ordered AlSb0.5As0.5 [P-4m2], 4/4 superlattice
functional: PBE
computed band gap: 0.91 eV

ordered TaSn0.5Si0.5C2 [P3m1], 3/3 superlattice
functional: PBE
computed band gap: 0.00 eV

KSnSb [P63mc]
functional: GW (G₀W₀@PBE)
computed band gap: 0.39 eV
experimental value: optical gap 0.54 eV (from a Tauc plot for an indirect gap, at an unstated temperature, by diffuse reflectance)

ordered Hf0.25Zr0.25Ti0.5Ge [Pmm2], 1/1 superlattice
functional: LDA
computed band gap: 0.00 eV

Li2TaNbO6 [R3], 1 + 1 superlattice
functional: HSE06@PBE
computed band gap: 5.53 eV

GeSb2Se4, two-dimensional crystal, bilayer, 180° twist, Se above subsurface Se
functional: HSE06
remark: doubtful: the step to a band edge, which was taken from another method's bands, may not hold here
computed band gap: 0.00 eV

ordered In0.75Al0.25As0.5P0.5 [Amm2], 1/1 superlattice
functional: HSE06+D3(BJ)-ATM
computed band gap: 1.17 eV

cubic CsPbF3 [Pm-3m]
functional: PBE
computed band gap: 2.95 eV

hexagonal La2O3
functional: LDA
computed band gap: 3.75 eV
experimental value: band gap 6.0 eV (indirect, approximate)

PtSe2, two-dimensional crystal, two monolayers in the same orientation, selenium above platinum
functional: PBE+D3(BJ)
computed band gap: 0.63 eV

MnBi2Te4, two-dimensional crystal, two stacked monolayers, same orientation, tellurium above deeper-lying tellurium
functional: vdW-DF-cx
computed band gap: 0.59 eV

Rb2NaAuO [P4/mmm]
functional: revPBE
computed band gap: 0.70 eV